Crystal; Symmetry; System; Functional; Remark; Mean atomic volume [Å³ per atom]; expt.
Mg1 Ni3 Si1; No. 221; -; GGA-PBE; -; 15.2; -
Ge3SeTe2; C2/m; at 3 GPa; GGA-PBEsol; -; 23.1; -
Hf1 N3 W2; No. 164; at 4 gigapascals; MACE-MPA-0 (machine-learned potential); doubtful: it relaxed to a cell whose proportions differ from the given one's by over 8%; 10.8; -
Bi8 Se3 Te1; No. 156; -; r2SCAN+D3(BJ); -; 31.8; -
Al3 Eu2 Zn1; No. 166; -; GGA-PBEsol; -; 20.5; -
double perovskite Ba2ScNbO6; No. 225; -; PET-OMat-S (machine-learned potential); -; 14.5; -
Co1 Cu4 Ni1 Sn2; No. 38; uniaxially strained by -1.2% along [001]; GGA-PBE; -; 13.8; -
δ-TaN; No. 225; -; MS2; -; 10.5; TaN (P6/mmm): volume = 11.28 Å³/atom (diffraction)
Bi3 La5; No. 193; -; PET-OMAD-S (machine-learned potential); -; 33.2; -
CrP2; P6/mmm; -; GGA-PBEsol; not the ground state; 12.5; -
Au3 Co3 Fe2; No. 47; -; MACE-MPA-0 (machine-learned potential); -; 14.0; -
NbMoSe4; P-6m2; -; PBE+D3(BJ); -; 20.4; -
Cd2AsCl; P3m1; +2% biaxial strain in the (0001) plane; PET-OMat-S (machine-learned potential); -; 31.8; -
MoReS4; P-6m2; at 4 GPa; PBE+D3(BJ); -; 16.0; -
Ag3 Co3 Fe2; No. 47; -; EAM (force field); -; 13.8; -
In3Ga3Al2As8; P3m1; -; GGA-PBE; -; 25.9; -
As1 B2 N1; No. 156; -; PET-OMat-S (machine-learned potential); -; 9.9; -
CsCl-type TlI; No. 221; -; r2SCAN+rVV10; -; 36.9; volume = 36.99 Å³/atom (diffraction)
C1 Ge1 Si2; No. 8; at 8 gigapascals; GGA-PBEsol; -; 14.1; -
Ge1 Ni1 Pt1 Si1; No. 4; -; GGA-PBEsol; -; 13.8; -
Al8 Cu3 Pt1; No. 21; +1.5% biaxial strain parallel to (001); EAM (force field); -; 16.1; -
As2 Ga6 P1 Sb3; No. 6; -; GGA-PBE; -; 26.2; -
Co1 O1 Pd1 S1; No. 160; -; GGA-PBE; -; 13.3; -
delafossite CuInO2; R-3m; -1.6% biaxial strain in the (10-10) plane; PET-MAD-S 1.6 (machine-learned potential); -; 13.4; unstrained CuInO2 (R-3m): volume = 13.60 Å³/atom (diffraction)